formula; space group; system; expt.; method; remark; result
Be₂GeO₄; I4̄2d; -; -; r2SCAN; -; "shear modulus μ 108 GPa; Young's modulus of elasticity 270 GPa"
AcInGa; P6₃mc; spin-orbit: if heavy; -; Ziman's formula (on r²SCAN's electron-phonon coupling, with PBEsol's spin-orbit correction); -; d ln ρe-ph/dT at T = 300 K (r2SCAN, SOC-corrected where applicable) 0.341 % per K
sillimanite (Al₂SiO₅); -; (010) slab; -; r2SCAN; -; ionisation energy 8.25 eV
B2 ScIr; -; -; formation enthalpy = -179.4 kJ/mol, or -0.9297 eV/atom (powder, direct synthesis calorimetry); PBEsol; -; formation enthalpy -1.01 eV/atom
CsNaGd₂S₄; R3̄m; -; -; HSE06; -; calculated energy band gap 3.10 eV
SrAlSn; P63/mmc; -; -; linear response in r²SCAN; -; electron-phonon interaction constant λ 0.21
Ba8In8O19; Cm; (201) surface; -; r2SCAN; may be polar; γ_surf 0.94 J/m2
SmAcBe₂O₅; C2; -; -; r²SCAN, of the electrons alone, at long wavelengths; -; "birefringence Δn 0.067; optical index n 2.038"
NiGe2; Fm-3m; spin-orbit: if heavy; -; r²SCAN with the coupling to phonons; -; r2SCAN electronic specific heat coefficient γ, including any spin-orbit correction 3.39 mJ/(mol K²)
AcTe₂S; Cmcm; -; -; r²SCAN+rVV10; -; volume per atom 30.3 A^3/atom
ThMnFe₃P₁₂; R3̄; -; -; r2SCAN; -; "theoretical density 5.74 g/cc; formation energy with respect to competing phases 25 meV atom⁻¹; cohesive energy per atom 4.32 eV/atom; electronic density of states at the Fermi level N(EF) 0.08 per eV per atom"
Tc₉Ni; Amm2; -; -; r2SCAN; -; "phonon-limited resistivity at 300 K along the most conductive direction (r2SCAN) 43.73 μΩ-cm; resistivity anisotropy ρ_max/ρ_min (r2SCAN) 1.55; phonon contribution to the resistivity at 77 K (Ziman formula, r2SCAN meta-GGA) 7.78 μΩ-cm; phonon-limited temperature coefficient of resistivity α (r2SCAN, 300 K) 0.364 % per K; Drude relaxation time at 300 K (r2SCAN) 4.2 fs; plasma energy ħω_p (r2SCAN) 4.65 eV"
Pb₂ScNbO₆; R3; -; Pb2ScNbO6 (alloy, Pm-3m): band gap = 3.2 eV (optical absorption edge); HSE06; -; calculated energy band gap 4.04 eV
Ti₂Be₃Ge; P6₃/mmc; -; -; r2SCAN; -; "theoretical density 4.55 g/cc; formation energy with respect to competing phases 78 meV atom⁻¹; cohesive energy per atom 4.48 eV/atom; electronic density of states at the Fermi level N(EF) 0.48 per eV per atom"
CaSnTe₂; P4/nmm; -; -; r²SCAN+rVV10; -; net magnetization 0.00 μB per atom
CaCu₃O₄; Pm3̄n; -; -; r²SCAN+U; -; incompressibility 166 GPa
fluorite TiO2; Fm-3m; -; TiO2 (rutile, P42/mnm): bulk modulus = 222 GPa (K' fixed at 4, high-pressure X-ray diffraction); r2SCAN; -; incompressibility 276 GPa
CuGaSi₂As₄; I4̄; -; -; DD-RSH-CAM with spin-orbit coupling; -; calculated energy band gap 1.09 eV
KNaGdScS₄; P2/m; -; -; HSE06; -; calculated energy band gap 2.77 eV
Nb₄Fe₅Sb₄; P4̄3m; -; -; r2SCAN; -; volume per atom 16.6 A^3/atom
NaBa₄Ga₂B₈O₁₈Br₃; P4₂nm; -; -; r2SCAN; -; "optical dielectric constant 2.96; lowest zone-center optical phonon frequency 9 1/cm; frequency of the highest optical mode at the Γ point (LO–TO splitting included) 1431 1/cm; mean polar phonon frequency 130 1/cm"
GaSb; -; -; density = 5610 kg/m³, or 5.61 g/cm³ (zincblende, 298 K), cohesive energy = 139 kcal/mol (four-coordinate structure); r²SCAN+rVV10; -; "theoretical density 5.58 g/cc; formation energy with respect to competing phases -204 meV atom⁻¹; cohesive energy per atom 3.11 eV/atom"
Fe₅CoB₂; Pmmm; -; -; r2SCAN; -; calculated energy band gap 0.00 eV
LiCa₂NiN₂; P4₂/mnm; -; -; r2SCAN; -; formation enthalpy -0.76 eV/atom